DFT results

Be4 Cd1 Te5 in I-4m2
functional: DFT-HSE06
theoretical Eg (direct): 2.48 eV

Al1 Hf1 Ni1 in P-62m
functional: DFT-r2SCAN
density: 9.48 g/cc
energy above the convex hull of competing phases: -66 meV/atom
crystal binding energy relative to isolated atoms: 5.54 eV/atom
DOS at the Fermi level: 0.33 per eV per atom

ZrW2N4 in Pnnm
functional: r2SCAN+rVV10
theoretical VBM–CBM gap: 0.0 eV

As1 Cl1 O4 Sr2 in Cmce
functional: HSE06 with spin-orbit coupling where it matters, at 300 K
n-type DOS effective mass md* at the HSE06 level: 0.44 m₀

InGa3Sb4 in P-43m
functional: r2SCAN+rVV10
density: 5.62 g/cc
energy above the convex hull of competing phases: 14 meV/atom
crystal binding energy relative to isolated atoms: 3.06 eV/atom

N3 Na1 Si2 in Cmc2_1, He interstitial defect
functional: DFT-r2SCAN
Eb of one added He atom: -1.62 eV
ΔV on adding one He atom: 3.0 Å3
net cell magnetic moment change ΔM for one added He atom: 0.00 μ_B

Ba2 Cs2 O4 Sr1 in P-3m1
functional: G0W0 with the Bethe-Salpeter equation (from r2SCAN)
remark: estimated for the indirect exciton, with the direct one at 2.93 eV
theoretical G0W0+BSE optical gap: 2.74 eV

B1 Cu1 Li2 S5 Sn1 in C222_1
functional: r2SCANh
enthalpy of formation: -0.8 eV/atom

TiTaFeCoAs2 in Pmm2
functional: DFT-r2SCAN
K0: 193 GPa

PaTa in P4/nmm
functional: DFT-r2SCAN
K0: 134 GPa

As1 Cu2 Li1 S4 in I-4, (123) facet
functional: DFT-r2SCAN
remark: may be polar
surface energy σ: 0.4 J/m^2

Cs9 Sb1 Te3 in Pm-3m, neutral Cs vacancy defect
functional: r2SCAN+rVV10
vacancy-induced change in total magnetic moment: 0.51 μ_B

K2 Na4 O9 Sr6 in P-3m1
functional: a learned potential, on a structure that the potential relaxed and DFT didn't
mean atomic volume of the structure optimised with a machine-learned potential and not with DFT: 16.75 Å³ per atom
MLIP formation energy (MLIP-relaxed structure, no DFT relaxation): -2.237 eV/atom
machine-learned force field energy above the hull of competing phases (MLFF-optimised geometry, not optimised by DFT): 100 meV/atom

Al3 Au2 In1 in R-3m
functional: DFT-r2SCAN
G-modulus: 39 GPa
modulus of elasticity: 104 GPa

B3 Bi1 O6 in C2, gap: HSE06
functional: the Bethe-Salpeter equation (on r2SCAN's bands, from HSE06's gap)
optical gap (first bright exciton, based on the HSE06 fundamental gap): 4.99 eV

Si2 V1 in Cmcm
functional: DFT-PBEsol
enthalpy of formation: -0.4 eV/atom
lab value: Si2 V1 (P6222): formation enthalpy = -125.52 kJ/mol (298 K)

CoRuGa2 in Fm-3m
functional: DFT-r2SCAN
G-modulus: 96 GPa
modulus of elasticity: 247 GPa

B1 Be1 Mn15 Ni47 in Imm2
functional: DFT-PBEsol
atomic volume: 11 Å³ per atom

beta-InSe, start: HSE06
functional: GW (G0W0@HSE06)
theoretical VBM–CBM gap: 1.2 eV
lab value: band gap = 1.27 eV (300 K, optical absorption)

As1 Pt1 Sb1 in P2_13
functional: r2SCAN+rVV10
theoretical VBM–CBM gap: 0.2 eV

K1 La4 O4 Te3 Tl1 in I4mm
functional: DFT-r2SCAN
theoretical VBM–CBM gap: 0.6 eV

Ho2 Sr1 Te4 in Pnma
functional: DFT-HSE06
remark: 4f levels left out
theoretical Eg (direct): 1.39 eV
theoretical band gap including spin-orbit coupling: 1.18 eV

Co2 In1 Sc1 in Pmma
functional: DFT-r2SCAN
remark: the magnetic order is undecided
magnetic moment: 0.0 μ_B/atom

As6 Bi1 Ga9 Ge2 in C2
functional: DFT-r2SCAN
enthalpy of formation: -0.2 eV/atom

Al1 Ba6 In5 K6 P12 in P2_12_12
functional: r2SCAN+rVV10
magnetic moment: 0.0 μ_B/atom

Zr2GeSeS4 in R3m, start: r²SCAN
functional: G0W0@r2SCAN
lowest direct Eg^QP (G0W0 from r2SCAN): 2.10 eV
minimum direct gap minus fundamental gap from G0W0 on top of r2SCAN: 0.50 eV

AgMg26Se26At in F-43m
functional: HSEsol
enthalpy of formation: -1.3 eV/atom

Cs3LiCuCl5 in Pnma
functional: derived from HSE06, and from the study of self-trapping (r2SCAN+rVV10, with the carrier's self-interaction removed)
theoretical bandgap minus the depth of the self-trapped hole (STH) level: 3.22 eV

Ga4Ti7O16 in R-3m, u: 4.6, double counting: fixed, kelvin: 600
functional: r2SCAN+DMFT at 600 K with U = 4.6 eV and a fixed double counting
minimum of the magnetic-ion character at the VBM and at the CBM (DMFT, 0 if gapless or if the gap is set by a wide band): 0.00 %

Hf2PbB3 in P-3m1
functional: DFT-r2SCAN
density: 11.69 g/cc
energy above the convex hull of competing phases: 62 meV/atom
crystal binding energy relative to isolated atoms: 6.46 eV/atom
DOS at the Fermi level: 0.28 per eV per atom

wolframite-type ScNbO4 in P2/c
functional: DFT-r2SCAN
magnetic moment: 0.0 μ_B/atom

Pt2 Zn1 in Pnma
functional: DFT-r2SCAN
enthalpy of formation: -0.4 eV/atom